## monoclinic HgBiOTe (C2, #5)
r²SCAN results
remark: doubtful: the gap is so narrow that the bands may be inverted
hole mass (harmonic mean over directions): 0.583 m_e

## cubic NbCo2Zn (Fm-3m, #225), +2.4% biaxial strain parallel to (001)
DFT-LDA results
density of states within about 0.2 eV of the Fermi level: 0.882 states/eV per atom
mean Fermi velocity: 2.437 10⁵ m/s
largest spin moment on one atom: 0.000 μB

## NiCu2Sn (P4/mmm)
DFT-LDA results
formation energy: -0.1 eV/atom
measured: NiCu2Sn (alloy, Fm-3m): formation enthalpy = -56.39 kJ/mol (298 K, tin solution drop calorimetry)

## tetragonal BaSrCa2Sb2O (I4mm, #107), -3.6% biaxial (001) strain at constant perpendicular cell length
PBEsol0 results
remark: without LO-TO splitting
highest zone-center phonon frequency: 349 cm-1

## tetragonal Al6As5Sb (P-4m2, #115)
HSE results
remark: doubtful: it includes the strain energy of another functional's geometry
formation energy: -0.6 eV/atom

## Y2InBiO7 (Ama2)
GGA-PBEsol results
formation energy: -2.3 eV/atom

## C11b TaNi2
HSE results
volume: 13 Å³/atom
measured: volume = 13.11 Å³/atom (diffraction)

## tetragonal Pd2PtSn (P4/mmm, #123), -4.5% biaxial strain parallel to (001)
vdW-DF2 results
density of states within about 0.2 eV of the Fermi level: 0.195 states/eV per atom
mean Fermi velocity: 2.975 10⁵ m/s
energy relative to the unstrained cell: 41.94 meV/atom
mean in-plane stress, positive in tension: -8.752 GPa